La2TiRuO6 [#123], at 4 GPa by SevenNet-l3i5 (machine-learned potential) → volume per atom 12.4 Å3/atom
AuAlSe2 [#194] by DFT (PBE) → frequency of the lowest Γ-point optical mode (negative values denote imaginary frequencies) 19.85 cm-1
S [#152] by DFT (PBEsol) (remark: doubtful) → VRH Poisson's ratio 0.255; vs expt.: S (amorphous, glassy): Poisson's ratio = 0.379 (273 K)
CuSr2CBr [#123] by DFT (PBEsol) → density of states N(E) averaged over approximately EF ± 0.2 eV 0.301 states/eV per atom
eta2-AlCu [C2/m], +2.4% biaxial strain in the (100) plane by EAM (force field) → volume per atom 13.7 Å3/atom; vs expt.: unstrained AlCu (C2/m): volume = 14.03 Å³/atom (diffraction)
MnFe4Co2Ni3 [#99], on the lattice of MnFe4Pd2Ni3 by DFT (PBE) → density of states N(E) averaged over approximately EF ± 0.2 eV 0.931 states/eV per atom, spin polarisation near the Fermi level -58.28 %, highest spin magnetic moment among all atomic sites 3.394 μ_B
Mo2RuCoSi2 [Pmmm], -2.4% biaxial strain in the (001) plane by DFT (PBE) → density of states N(E) averaged over approximately EF ± 0.2 eV 0.715 states/eV per atom, E(ε) − E(0) 16.08 meV per atom, average in-plane normal stress (+ tensile, − compressive) -6.960 GPa
paraelectric LiNbO3 by DFT (PBE) → unit-cell edge length a 5.223 Å, c lattice constant 13.79 Å, volumetric mass density 4.523 g/cc, average distance from each atom to its closest neighbor 1.989 Å, minimum distance from Nb to its nearest neighbors 1.996 Å, first-shell Nb bond distance (max.) 1.996 Å; vs expt.: a = 5.138, c = 13.499 Å (diffraction); LiNbO3 (R3c): density = 4.648 g/cm³ (single crystal, 298 K, congruent composition, Li/Nb = 0.940)
Pd2Ni5 [#166], spins ferromagnetic by DFT-LDA → net magnetic moment μ 0.57 μB per atom
AgInSSe [#9] by mBJ → average electron effective mass 0.18 m₀
Cs2BaSnBr5Cl [#38] by MACE-MPA-0 (machine-learned potential) (remark: without LO-TO splitting) → highest-frequency Γ mode without LO–TO splitting 197 cm-1
SnO2 [P42/nmc] by DFT (PBE) (remark: without LO-TO splitting) → highest-frequency Γ mode without LO–TO splitting 682 cm-1; vs expt.: SnO2 (rutile, P42/mnm): highest zone-centre phonon = 779.5 cm⁻¹ (powder, 80 K, Raman spectroscopy)
TiSnSe4, freestanding sheet by DFT (PBEsol) → work function 5.85 eV
ScInN2 [Pmn21], +2.4% uniaxial strain along [001] by r2SCAN+D3(BJ) → computed lowest direct band-gap energy E_dir 1.870 eV
ReSSe [#164] by DFT-LDA → volume per atom 17.5 Å3/atom
Al5P4As [R3m] by GFN1-xTB (tight binding) (remark: without LO-TO splitting) → highest-frequency Γ mode without LO–TO splitting 428 cm-1